Computed values

[DFT-r2SCAN] Sc4In3N7 (space group R3m), -3% uniaxial strain along [0001]: static dielectric constant ε0 = 37.7
[DFT-PBEsol] Li2Ba2PAs (space group P-6m2) (remark: doubtful): electron band mass = 0.38 mₑ
[DFT-r2SCAN] In4GaP4Sb (space group Imm2): electron band mass = 0.06 mₑ
[DFT-PBEsol] Sc8Se7S5 (space group C2): ΔHf = -1.83 eV per atom
[PBEsol+DMFT] Cr2Fe3CoGa2C2 (space group Fmmm): largest local d moment surviving at long times in the paramagnet = 1.188 μ_B, largest instantaneous d-shell magnetic moment = 2.286 μ_B, ratio of the quasiparticle effective mass to the band mass = 2.859
[rev-vdW-DF2] PdSnTe4 (space group C2/m), on the lattice of PdSnSe4: mean density of states in a window of roughly ±0.2 eV centred on EF = 0.483 states/eV per atom
[DFT-PBEsol] Ga4PN2Sb (space group Pm) (remark: doubtful: it relaxed to a cell whose proportions differ from the given one's by over 8%; without LO-TO splitting): highest optical phonon frequency at Γ = 585 cm-1
[PET-OMat-S (machine-learned potential)] half-Heusler HfPtGe: K0 = 149 GPa
[DFT-r2SCAN] CaTiN2 (space group R-3m): theoretical electronic band gap = 0.29 eV
[SevenNet-l3i5 (machine-learned potential)] LiTi2Ir3 (space group P4/mmm) (remark: without LO-TO splitting): highest optical phonon frequency at Γ = 559 cm-1
[DFT-r2SCAN] Pd8Te (space group I4/mmm), +2% uniaxial strain along [001], other dimensions held: mean density of states in a window of roughly ±0.2 eV centred on EF = 0.996 states/eV per atom, strain energy = 3.616 meV atom⁻¹, uniaxial normal stress (compression negative) = 3.643 GPa
[vdW-DF3-opt2] CdGaAlSeS2Te (space group P1): electron band mass = 0.18 mₑ
[DFT-PBEsol] Ca2SnSe2S (space group Imm2) (remark: without LO-TO splitting): highest optical phonon frequency at Γ = 214 cm-1
[DFT-PBEsol] Cu2Al2Te3Se (space group C2): volume = 25.4 Å^3/atom
[rVV10] Ca2TeI2 (space group R-3m): lowest ω_opt(Γ) (< 0 if imaginary) = 48.72 cm-1
[WC] CaAu2In (space group Fm-3m): volume = 20.8 Å^3/atom
[HSEsol] Nb4Mo3Pt (space group Pmmm): mean density of states in a window of roughly ±0.2 eV centred on EF = 0.467 states/eV per atom
[DFT-r2SCAN] TiSn2S2Se4 (space group C2/m) (remark: doubtful: it includes the strain energy of another functional's geometry): ΔHf = -0.70 eV per atom
[GW (G₀W₀@r2SCAN)] Ag3SiF7 (space group Cm): theoretical electronic band gap = 3.65 eV
[EAM (force field)] FeNi5 (space group P4/mmm): volume = 11.0 Å^3/atom
[EAM (force field)] TiCo2Al2 (space group I4/mmm), at 6 GPa: lowest ω_opt(Γ) (< 0 if imaginary) = 120.8 cm-1
[DFT-r2SCAN] Al2NP (space group Pmc2_1), at 4 GPa (remark: without LO-TO splitting): highest optical phonon frequency at Γ = 701 cm-1
[SevenNet-0+D3(BJ) (machine-learned potential)] BaSiS3 (space group C2/m): ΔHf = -1.49 eV per atom
[MACE-MPA-0 (machine-learned potential)] ZrSc2Pt3Pd3In3 (space group Imm2): ΘD (elastic) = 200.5 K
[DFT-r2SCAN] AlB2-type YSi2, +3.6% uniaxial strain along [1-100]: mean density of states in a window of roughly ±0.2 eV centred on EF = 0.453 states/eV per atom, Fermi-surface average of vF = 7.630 10⁵ m/s, uniaxial normal stress (compression negative) = -1.823 GPa
[DFT-r2SCAN] Ca3WO6 (space group C2/m): ΔHf = -3.02 eV per atom [measured: Ca3WO6 (P21/c): formation enthalpy = -2930 kJ/mol (298 K, thermochemical tables)]
[PET-OMat-S (machine-learned potential)] Ir6Cd3AlGa2 (space group Cmmm): GH = 79.80 GPa, aggregate Young's modulus Y (VRH) = 208.8 GPa, maximum zone-centre phonon frequency ω_max of the modelled cell = 322.9 cm-1, mixing energy relative to Ir2CdAl and Ir2CdGa in the P4/mmm structure = 0.719 meV atom⁻¹, Hill-averaged Poisson ratio = 0.308, polycrystalline longitudinal sound velocity = 4.424 km s⁻¹
[DFT-PBEsol] Zr3AuZn2 (space group P4mm): volume = 18.5 Å^3/atom
[DFT-r2SCAN] MgZnSi2As4 (space group Pc): lowest ω_opt(Γ) (< 0 if imaginary) = 62.68 cm-1
[DFT-r2SCAN] KBrF2 (space group R-3m): electron band mass = 1.08 mₑ
[DFT-r2SCAN] Ba4RhAsBrCl (space group P2/m): lowest ω_opt(Γ) (< 0 if imaginary) = 26.50 cm-1
[MACE-MPA-0 (machine-learned potential)] Sc2Zr2O7 (space group Fd-3m) (remark: without LO-TO splitting): highest optical phonon frequency at Γ = 768 cm-1